Computed values

formula  symmetry  system  method  remark  result  experiment
BaVNiP2  I-4m2  -  optB88-vdW  -  calculated bandgap energy 0.0 eV  -
rhombohedral Pd₃Mg₂Si  No. 166  point defect Pd_Si[0], calculated in a cell of 24 atoms  vdW-DF3-opt1  -  DOS within ~0.4 eV of EF 0.353 states/eV per atom  -
2H-ScCuO2  P63/mmc  Pt substituting for Cu, 1 in 8  vdW-DF2  doubtful: the moment doesn't fit the electron count, so bands are partly filled on this k-mesh  M_tot per cell 0.876 μB; largest local magnetic moment (spin contribution) 0.354 μB  -
C14 Laves phase Tc₂Sc  -  -  r²SCAN+SOC  -  calculated bandgap energy 0.0 eV  band gap 0 eV (a metal, no gap)